Computed values

GGA-PBEsol predicts that copper zirconium tungsten oxide (CuZrWO$_6$) (P4$_2$nm) (-1% biaxial strain in the (110) plane) has a calculated band gap of 0.00 eV. HSE06@PBE gives WMoO6 (Imma) (at 4.5 GPa) a calculated band gap of 1.81 eV. HSE gives rhombohedral BiFeO3 (R3c) (at 8 GPa) a calculated band gap of 3.26 eV. HSE06@PBE gives ordered In$_{0.5}$Al$_{0.5}$N (R3m) (at 1 GPa) a calculated band gap of 1.92 eV. As measured, In0.5Al0.5N (alloy, wurtzite, P63mc) has an optical gap of 2.56 eV (film, sputtered on sapphire, degenerate n-type 10^20-10^21 cm-3, Burstein-Moss shifted). r²SCAN predicts that manganese cobalt germanide (MnCo$_2$Ge) (Fm-3m) (at 8 GPa) has a calculated band gap of 0.00 eV. Experiment gives MnCo2Ge (L21 Heusler, Fm-3m) at ambient pressure a band gap of 0 eV (metallic, no gap). B3PW91 predicts that zinc-blende InSb (F-43m) (remark: doubtful: the run may have ended in a false, metastable or unconverged electronic or spin state) has a calculated band gap of 0.00 eV. In the lab, it shows a band gap of 0.17 eV (ZnS type, 298 K). HSE06@PBE gives barium cadmium mercury sulfide (Ba$_2$CdHgS$_4$) (Pmn2$_1$) a calculated band gap of 2.40 eV. HSE06@PBE predicts that Ge2STe (Cm) (-1% biaxial strain in the (100) plane) has a calculated band gap of 0.79 eV.